DFT results

According to DFT (PBE), a neutral vacancy on the Ge sublattice (V_Ge) (site 2 of 5) in ordered Si₀.₅Ge₂.₅N₄ (Pm) (periodic cell with 28 atoms) has a computed widest gap near the Fermi level of 1.364 eV and a computed gap between filled and empty levels of 0.000 eV.

According to DFT-LDA, the FeCoB(110) surface (Fmmm) (5.3-Å-thick slab) has a density of states within about 0.2 eV of the Fermi level of 0.961 states/eV per atom, a spin polarisation near the Fermi level of -42.40 % and a largest spin moment on one atom of 2.797 μB.

At the r2SCAN+rVV10 level, GeBiSbTe4 (R3m) (remark: doubtful) shows a hole mass (harmonic mean over directions) of 0.475 m_e.

According to DFT (PBE), S substituting for As (site 6 of 6) in InAl3PAs3 (Cm) (1 in 18) has a lattice constant a of 7.090 Å, a lattice constant b of 4.095 Å, a lattice constant c of 26.78 Å, a mean distance from the doped site to its 4 nearest neighbours of 2.489 Å and a change in volume per atom of -0.040 %.

According to DFT (r2SCAN), Ba₃Al₃SiGe₂ (R32) has a density of states within about 0.4 eV of the Fermi level of 0.484 states/eV per atom and an energy of mixing from BaAlGe and BaAlSi in the P-6m2 structure of -0.392 meV/atom.

At the DFT (PBE) level, the CSi₃(100) surface (Fmm2) (8.5-Å-thick slab) shows an ionization potential of 4.88 eV.

At the SevenNet-0 (machine-learned potential) level, a neutral vacancy on the Ru sublattice (V_Ru) in RuGe (Pm3̄m) (in the ruthenium-rich limit, using a cell of 32 atoms) shows a defect formation energy of 0.00 eV.

According to DFT-LDA, an ultrathin sheet of ordered In₀.₅Ga₀.₅Se (P3̄m1) (3-layer slab) has a cleavage energy of 0.15 J/m².

According to DFT (PBEsol), a substitutional Bi impurity at the Pb site (Bi_Pb) (site 2 of 2) in Pb₂ZrTiO₆ (PZT 50/50) (P4mm) (1-in-8 replacement) has a lattice constant a of 4.006 Å, a lattice constant c of 8.330 Å, a mean distance from the doped site to its 4 nearest neighbours of 2.282 Å and a change in volume per atom of -0.402 %.

At the DFT (PBEsol) level, LaNiBN (P4/nmm) shows a volume of 12.6 Å³ per atom. Measurements on it find a volume of 13.29 Å³/atom (diffraction).

At the DFT (r2SCAN) level, a substitutional Cd impurity at the Ga site (Cd_Ga) in GaF₃ (gallium fluoride) (R3̄c) (1-in-8 replacement) shows a computed widest gap near the Fermi level of 5.463 eV and a computed gap between filled and empty levels of 0.000 eV. As measured, undoped GaF3 (rhombohedral, R-3c) has a band gap of 9.6 eV.

At the DFT (PBE) level, ordered InSb₀.₂₅As₀.₇₅ (P4̄3m) (remark: doubtful: the k-mesh, or the interpolation on it, may be too coarse) shows a shear modulus (Hill average) of 17.10 GPa, a Young's modulus (Hill average) of 45.56 GPa, a Poisson's ratio (Hill average) of 0.332, a Vickers hardness (empirical estimate) of 2.582 GPa, a longitudinal speed of sound in a polycrystal of 3.568 km/s and a transverse speed of sound in a polycrystal of 1.790 km/s.

At the DFT (PBEsol) level, the Co₃Ge₂(112̄0) surface (P6̄m2) (7.7-Å-thick slab) shows a work function of 4.92 eV.

According to SevenNet-0 (machine-learned potential), the (110) surface plane of AlSb (aluminum antimonide) (F4̄3m) (11.0-Å-thick slab) has a surface energy of 0.46 J/m².

According to DFT (PBE), CdCo₂Sb₂P₆O₂₄ (R3̄) has a largest spin moment on one atom of 2.985 μB.

According to rev-vdW-DF2, neutral H in an interstitial position (Hᵢ) in C (carbon) (Fmmm) (periodic cell with 24 atoms) (remark: doubtful) has a net spin moment of the cell of 0.377 μB and a largest spin moment on one atom of 0.033 μB.